compound & symmetry & measured & functional & remark & volume [Å³ per atom] \\
\hline
Pb6S5Te & C2/m & - & HSE06 & - & 27.9 \\
CsSmSe2 & R-3m & - & HSE06 & - & 35.0 \\
HgCdLa2Si2 & C2 & - & PBEsol & - & 24.2 \\
BiSrF5 & C2/c & - & PBEsol & - & 14.3 \\
SnGe4SSe4 & R3m & - & PBEsol & - & 22.3 \\
LuYCl5F & I4mm & - & PET-MAD-S 1.6 (machine-learned potential) & - & 32.4 \\
Pt3Mo & Pmmm & - & PBEsol & - & 14.9 \\
Zn2MnN3 & Cmc2_1 & - & MACE-MPA-0 (machine-learned potential) & not the ground state & 11.7 \\
PbPdF6 & R-3m & - & r²SCAN & - & 13.4 \\
SiS2 & P2_1/c & SiS2 (I-42d): volume = 21.34 Å³/atom (diffraction) & PET-MAD-S 1.6+D3(BJ) (machine-learned potential) & - & 22.8 \\
Rb2HOCl & P2_1/m & - & PBEsol & - & 23.5 \\
Ti3Fe5RuSi2Ge & Cm & - & PET-OMat-S+D3(BJ) (machine-learned potential) & - & 11.7 \\
InPtPdCa2 & C2 & - & HSE06 & - & 23.1 \\
Cu10RuCo & Cm & - & r²SCAN & - & 11.7 \\
ScO & R-3m & - & PBEsol & - & 14.0 \\
WO3 & P4/nmm & volume = 13.83 Å³/atom (diffraction) & vdW-DF3-opt1 & - & 14.0 \\
ScTi3In3 & P63/m & - & PET-MAD-S 1.6 (machine-learned potential) & - & 20.0 \\
hexagonal La2O3 & - & La2O3 (Ia-3): volume = 18.62 Å³/atom (diffraction) & r²SCAN & - & 16.4 \\
Ti2WCu & P4/mmm & - & r²SCAN & - & 15.2 \\
NbRu3Ge2 & P4/mmm & - & PET-OMAD-S (machine-learned potential) & - & 14.1 \\
Ba3Al2GeSi & C2/c & - & PBEsol & - & 30.7 \\
Cr3Mn2Ta & Amm2 & - & PET-OMat-S (machine-learned potential) & - & 12.5 \\
Zn2Hg3Te5 & Imm2 & - & HSE06 & - & 32.6 \\
Cd3Zn3NiMn & Amm2 & - & PET-OMat-S (machine-learned potential) & - & 16.3 \\